DFT results

Calculations on FePd2Ni (P2/m, #10) (under 8 GPa pressure) with PBEsol yield a calculated band gap of 0.0 eV.

Calculations on wurtzite indium(III) arsenide (P63mc, #186) (+6.75% shear, axes [0001] and [1-100]) with HSE06 yield a calculated band gap of 0.3 eV. Experiment gives InAs (wurtzite, P63mc) a band gap of 0.44 eV (nanostructure, 300 K, polarized photocurrent spectroscopy).

Calculations on IrRuZnGa (F-43m, #216) (+2% isotropic strain within the (110) plane) with MS2 yield a calculated band gap of 0.0 eV.

Calculations on CoFe2Ni5 (Cmmm) with PBEsol yield a calculated band gap of 0.0 eV.